How well do first-principles methods describe LaZn11 (I41/amd)?

Formation energy. Calculations give -0.244 eV/atom with revTPSS and -0.268 eV/atom with r2SCAN. In the lab it is -257 kJ/mol, or -0.222 eV per atom (formation enthalpy, give or take 0.024, at 298 K, by solution calorimetry in tin) and -256.8 kJ/mol, or -0.2218 eV/atom (formation enthalpy, powder, 298 K, solution calorimetry in liquid tin).

Band gap. Calculations give 0.00 eV with revTPSS and 0.00 eV with r2SCAN. Experiment gives 0 eV (a metal, no gap).

Density. Calculations give 7.75 g/cm³ with revTPSS and 7.54 g/cm³ with r2SCAN. Measurements give 7.27 g/cm³ (BaCd11 type, X-ray density, X-ray powder diffraction).

Debye temperature. Calculations give 363 K with r2SCAN. In the lab it is 353 K (single crystal, calorimetric, relaxation calorimetry).